| Formula | Symmetry | Case | Functional | Remark | Result | expt. |
|---|---|---|---|---|---|---|
| ordered Sr0.5Ca0.5Cu | Amm2 | - | DFT (PBEsol) | - | Poisson's ratio (Voigt–Reuss–Hill average) 0.279; polycrystalline longitudinal elastic wave velocity vl 3.708 km/s; aggregate shear-wave velocity VS 2.052 km/s; Debye temperature ΘD from the average sound velocity 233.1 K | - |
| Mn3Nb2Sc | P4/mmm | - | r2SCAN meta-GGA | - | volume 17 Å³/atom | - |
| ZnHgCdMgS4 | Pm | - | r2SCAN meta-GGA | without LO-TO splitting | ω_max(Γ) 352 1/cm | - |
| Ag2LaSrAs2 | P-3m1 | using the SrLaAg2Sb2 cell parameters | DFT (PBEsol) | - | average DOS within approximately ±0.2 eV of the Fermi level 0.440 states/eV per atom | - |
| V4GaAlN2 | P-6m2 | - | HSE06 hybrid DFT | - | ΔEf -0.8 eV atom⁻¹ | - |
| Sn3NiSr | I4mm | - | HSE06 hybrid DFT | - | volume 24 Å³/atom | volume 24.44 Å³/atom (diffraction) |
| Ti5NbC3 | P31m | - | HSEsol | - | average DOS within approximately ±0.2 eV of the Fermi level 0.518 states/eV per atom | - |
| WMoSe3Te | P3m1 | - | r2SCAN+D3(BJ) | - | ΔEf -0.5 eV atom⁻¹ | - |
| ordered Mg0.375Zn0.625S | P3m1 | - | r2SCAN meta-GGA | without LO-TO splitting | ω_max(Γ) 426 1/cm | - |
| InV2HfC | P4/mmm | - | HSE06 hybrid DFT | - | volume 15 Å³/atom | - |
| Sr2CaO3 | P-3m1 | +1% biaxial strain in the (0001) plane, other dimensions held | DFT (PBEsol) | - | total energy per atom referenced to zero strain 2.018 meV/atom; mean in-plane stress σ∥ (positive = tensile) 2.274 GPa | - |
| OI2 | I4_1/amd | - | rVV10 | - | minimum optical phonon frequency ω_min at the Γ point (imaginary modes negative) 33.15 1/cm | - |